Calculated properties

* BaZnOTe (P63mc): r2SCAN+rVV10 shear modulus 25 GPa, modulus of elasticity 64 GPa
* ReSeS (rhenium sulfide selenide) (P-1): r2SCAN+rVV10 shear modulus 33 GPa, modulus of elasticity 82 GPa
* Ni2Mn3O8 (P63mc): r2SCAN+U shear modulus 54 GPa, modulus of elasticity 147 GPa
* AgTiO(PO4) (silver titanyl phosphate) (Pna21): r2SCAN shear modulus 46 GPa, modulus of elasticity 116 GPa
* Y2RhZn (P21/m): r2SCAN shear modulus 20 GPa, modulus of elasticity 56 GPa
* CoSn (P6/mmm): r2SCAN shear modulus 65 GPa, modulus of elasticity 163 GPa
* NaCu2Al3 (P6/mmm): r2SCAN shear modulus 50 GPa, modulus of elasticity 122 GPa
* rocksalt indium phosphide (Fm-3m): r2SCAN shear modulus 42 GPa, modulus of elasticity 109 GPa [observed: InP (F-43m): shear modulus = 34.3 GPa (isotropic average of measured elastic constants); InP (zincblende, F-43m): Young's modulus = 93.8 GPa (isotropic polycrystal average)]